Simulation summary

| Formula | Symmetry | System | experiment | Theory | Remark | Electron work function [eV] |
|---|---|---|---|---|---|---|
| Zr4C2SbS | P-6m2 | (11-20) surface, 8.5 Å film | - | HSE06 | - | 3.60 |
| BaLaTe2 | R-3m | (10-10) surface, 4.0 Å film | - | r2SCAN | - | 2.65 |
| intermetallic LaY5Bi6 | C2/m | (010) surface plane, 13.4-Å-thick slab | - | PBEsol | - | 3.93 |
| intermetallic RuCo2Ag | P3m1 | (11-20) surface plane, 6.6-Å-thick slab | - | HSE06 | - | 4.17 |
| HfV2WN2 | P4mm | (110) surface, 6.5 Å film | - | PBEsol | - | 3.85 |
| face-centered cubic Pd | - | (111) surface plane, 8.9-Å-thick slab | work function 5.55 eV ((111) face) | PBEsol | - | 5.45 |
| AgInSn2 | P4/mmm | (110) surface, 7.0 Å film | - | PBEsol | - | 4.26 |
| intermetallic FePt2Au | R-3m | (11-20) surface plane, 4.1-Å-thick slab | - | PBEsol | - | 5.00 |
| intermetallic Ti5In2Bi | I4/mmm | (100) surface plane, 8.4-Å-thick slab | - | PBEsol | - | 4.08 |
| hafnium molybdenum silicide HfMoSi4 | P4/mmm | (110) surface plane, 6.8-Å-thick slab | - | HSE06 | - | 4.14 |
| Pd2Ni | C2/m | (100) surface, 9.8 Å film | - | HSE06 | - | 4.53 |
| calcium platinum arsenide CaPtAs | P-6m2 | (11-20) surface plane, 8.4-Å-thick slab | - | HSE06 | - | 3.94 |
| intermetallic Mg5La2Y | I4/mmm | (110) surface plane, 12.9-Å-thick slab | - | PBEsol | - | 3.38 |
| AsHf2SiTe2 | - | two-dimensional crystal | - | TM | - | 4.29 |
| intermetallic Y5RuAg4 | - | (101)-oriented film, about 10 Å thick, orientation given in the ordered crystal's axes, with copper in place of the outermost silver | - | r2SCAN | - | 3.44 |
| zirconium rhodium germanide ZrRh3Ge2 | P63/mmc | (10-10) surface plane, 3.7-Å-thick slab | - | r2SCAN+SOC | - | 4.59 |
| Rh2PdSn | I4/mmm | (100) surface, 4.1 Å film | - | r2SCAN | - | 4.82 |
| intermetallic HfPd2Cu | - | (100)-oriented film, approximately 8 Å in thickness, {110}-oriented in the parent tetragonal frame, lithium in place of the outermost copper | - | r2SCAN | - | 3.93 |
| MgPSe3 | - | Si substituting for P in a sheet, 12.5% Si | - | r2SCAN | doubtful | 6.42 |
| vanadium gallium carbide V6Ga2C | I4/mmm | (101) surface plane, 17.6-Å-thick slab | - | r2SCAN+SOC | - | 4.34 |
| Ag2ClF2 | Fddd | (001) surface plane, 4.7-Å-thick slab | - | MS-PBEl | - | 6.24 |
| intermetallic Mo2Zn | P-3m1 | (10-10) surface plane, 11.5-Å-thick slab | - | r2SCAN | - | 3.86 |
| Hf2CuGe2 | C2/m | (010) surface, 5.7 Å film | - | r2SCAN | - | 4.25 |
| intermetallic Fe3Ga2 | R-3m | (10-11) surface plane, 10.1-Å-thick slab | - | r2SCAN | - | 4.37 |
| Ir3Zn | I4/mmm | (100) surface, 7.6 Å film | - | r2SCAN+D3(BJ) | - | 5.26 |
| palladium sulfide PdS | P63/mmc | (11-20) surface plane, 10.8-Å-thick slab | - | PBEsol | - | 5.19 |
| YPdBC | P4/nmm | (100) surface, 7.4 Å film | - | r2SCAN+D3(BJ) | doubtful | 3.37 |
| intermetallic BaPdAg2In4 | R-3m | (10-10) surface plane, 4.0-Å-thick slab | - | BLYP | - | 3.14 |
| platinum telluride Pt3Te8 | R-3 | (0001) surface plane, 7.2-Å-thick slab | - | r2SCAN | - | 4.78 |
| intermetallic PdNi2Zn3 | - | (110)-oriented film, thickness ≈ 8 Å, Pt substituted for the outermost Ni | - | BEEF-vdW | - | 4.83 |
| ordered Ca3Ga0.5Al0.5 | - | (100)-oriented film, approximately 13 Å in thickness, {110}-oriented in the parent tetragonal frame, cadmium in place of the outermost aluminum | - | PBEsol | - | 2.95 |
| intermetallic Mg4Ag3Sn | R-3m | (11-20) surface plane, 4.7-Å-thick slab | - | LDA | - | 3.80 |